DFT results

Be2SiO4 [R-3]; r2SCAN0; static dielectric constant 5.7 [observed: static permittivity 6.21 (phenakite)]
type-I clathrate Ba4Au3Ge20; PBE+D3; volume 23.5 Å³ per atom [observed: volume 23.32 Å³/atom (diffraction)]
NaCl (common salt); HSE06; highest phonon at Γ with LO-TO splitting 254 cm⁻¹; LO phonon at Γ 254 cm⁻¹ [observed: zone-centre LO phonon 265 cm⁻¹]
scheelite-type calcium molybdenum oxide; revPBE+D3; formation energy -2.48 eV per atom [observed: formation enthalpy -1545 kJ/mol, or -2.668 eV/atom (298.15 K, solution calorimetry and solubility)]
BiMnO3 (bismuth manganese trioxide) [#15]; AM05 (remark: the same as without the splitting, since it is a metal in AM05); highest phonon at Γ with LO-TO splitting 522 cm⁻¹
hexagonal close-packed lutecium; MS2; net magnetic moment 0.00 μB per atom
AuIn2 [#225]; r2SCANh; lattice constant a 6.545 Å [observed: a = 6.515 Å (fluorite type)]
FeB-type hafnium monosilicide; vdW-DF2; formation energy -0.48 eV per atom [observed: formation enthalpy -34 kcal/mol (298 K, listed as formation energy)]
La2Ti2O7 (lanthanum dititanate) [#4]; revPBE+D3; static dielectric constant 58.9 [observed: static permittivity 50 (ceramic)]
zinc-blende GaP [F-43m]; LDA; highest phonon at Γ with LO-TO splitting 395 cm⁻¹; LO phonon at Γ 395 cm⁻¹ [observed: zone-centre LO phonon 403 cm⁻¹ (zincblende, Raman)]
InF3 (indium trifluoride) [#167], r2SCAN-optimized structure; G₀W₀@r2SCAN, plus r2SCAN's shift by spin-orbit coupling; calculated band gap 8.56 eV [observed: band gap 8.2 eV]
CdCl2 (cadmium dichloride) [#166]; PBE+D3 (remark: the highest polar mode's); TO phonon at Γ 200 cm⁻¹